r2SCAN+SOC predicts that MoRu3 in I4/mmm has a volume of 14 A^3/atom.
DFT (r2SCAN) gives Mg₂SSe in R-3m, no. 166 a B0 of 73 GPa.
GW (G₀W₀@HSE06) predicts that Rb2CuAuC4 in Pmmm (at 0.5 GPa) has a calculated band gap of 3.7 eV.
r2SCAN+rVV10+SOC gives Nb₂Mo₂Se₅Te₃ in P3m1, no. 156 a magnetization M of 0.1 μB/atom.
Experiment gives TaN (P63/mmc) a = 3.048, c = 4.918 Å (diffraction). Experiment gives TaN (phase not stated) a density of 13800 kg/m³. DFT (r2SCAN) gives TaN (tantalum nitride) in P6₃/mmc, no. 194 a lattice parameter along the a axis of 2.948 Å, a lattice parameter c of 5.631 Å, a mass per unit volume of 15.28 g/cm3, an average distance from each atom to its closest neighbor of 2.209 Å and an average distance from Ta to its 6 nearest neighbors of 2.209 Å.
DFT-PBEsol predicts that delta-molybdenum mononitride in P6₃mc, no. 186 has a DOS within ~0.4 eV of EF of 0.406 states/eV per atom.
r2SCAN+rVV10+SOC gives Rb2NaInBr4 in P2/m (remark: doubtful) a harmonic mean of the directional hole effective masses of 1.309 m0.
DFT-PBEsol predicts that tetragonal perovskite SnTiO₃ in P4mm, no. 99 has a volume of 13 A^3/atom.
hybrid DFT (HSE06) predicts that Ca₂ScRuO₆ in Fm-3m, no. 225 (remark: not the ground state) has a lowest optical phonon frequency at Γ (imaginary shown as negative) of -219.3 cm-1.
DFT (r2SCAN) predicts that Ga₃BN₂P₂ in P-4m2, no. 115 has a calculated minimum vertical band gap of 0.533 eV.
r2SCAN+SOC gives V2RhC in P63/mmc a volume of 11 A^3/atom.
Stillinger-Weber (force field) gives CdZnSSe in Pmm2, no. 25 (under biaxial strain of -1.2% in the (001) plane) an E_strain of 2.331 meV atom⁻¹ and an average in-plane stress (σxx + σyy)/2 (tensile > 0) of -1.314 GPa.
vdW-DF-C09 predicts that LuHBr2 in P63/mmc has a CBM effective mass of 0.77 m0.
hybrid DFT (HSE06) predicts that RhGaS in Pmn2₁, no. 31 (remark: doubtful: two programs disagree under PBEsol) has a maximum distance from S to its first-shell neighbors of 2.493 Å.
DFT-PBEsol predicts that CsK₂Nb₃O₉ in P3m1, no. 156 has a volume of 13 A^3/atom.
hybrid DFT (HSE06) predicts that Cd3Hg3S2Se4 in P1 has a CBM effective mass of 0.07 m0.
HSE06+D3(BJ) gives TaPt2S3Te3 in Cm a calculated band gap of 0.0 eV.
Experimentally, unstrained BeO (bromellite, P63mc) has a highest zone-centre phonon of 1097 cm⁻¹ (Raman). DFT (r2SCAN) predicts that wurtzite beryllium oxide (under biaxial strain of +2% in the (10-10) plane) (remark: without LO-TO splitting) has a top zone-centre optical mode of 877 cm-1.
MACE-MPA-0 (machine-learned potential) predicts that Ta2CuAs4 in P-4m2 has a volume of 17 A^3/atom.
DFT (r2SCAN) predicts that YRu₆P₄ in P-6m2, no. 187 has a formation energy per atom of -0.8 eV atom⁻¹.
hybrid DFT (HSE06) gives Mn2FeNi9 in P-3m1 a DOS within ~0.4 eV of EF of 0.217 states/eV per atom, a spin polarisation of the electronic states near the Fermi level of -3.40 % and a largest atomic spin magnetic moment of 3.940 μ_B.
DFT (LDA) predicts that Pt₄S₇Te in R3m, no. 160 (remark: without LO-TO splitting) has a top zone-centre optical mode of 353 cm-1.
DFT (r2SCAN) predicts that Ba₄LiAg₃P₄ in Imm2, no. 44 has a formation energy per atom of -0.9 eV atom⁻¹.
DFT-PBEsol predicts that Sc₂HfInC in P4/mmm, no. 123 has a B0 of 122 GPa.